First-principles data

Compound	Symmetry	Case	experiment	Method	Elastic Debye temperature [K]
LiYS$_2$	R$\bar{3}$m	-	-	PBEsol	380.6
tetragonal titanium(II) hydride	-	-	-	PBE	421.0
RuCuAl$_2$	P4/mmm	-	-	PBEsol	509.1
FeB-type lanthanum monosilicide	Pnma	-	Debye temperature 317 K (ceramic, calorimetric, heat capacity)	PBEsol	312.0
ordered In$_{0.5}$Al$_{0.5}$N	I$\bar{4}$2d	-	-	PBEsol	549.0
Mo$_3$Ag	Pm$\bar{3}$m	-	-	r2SCAN	393.1
AlB2-type MgB2	P6/mmm	-	Debye temperature 920 K (calorimetric, effective value from 300 K specific heat)	PBEsol	1044
NbMo	P4/nmm	(2,2) superlattice	Nb0.5Mo0.5 (alloy, bcc, Im-3m): Debye temperature 380 K (calorimetric)	PBEsol	410.1
PtCu2Al	P-3m1	-	-	r2SCAN	352.8
RhNiAl2	P4/mmm	-	-	PBEsol	496.3
TiNb$_2$	P$\bar{3}$m1	-	-	PBEsol	298.1
CdHgSe2	P-4m2	-	-	PET-OMAD-S (machine-learned potential)	160.9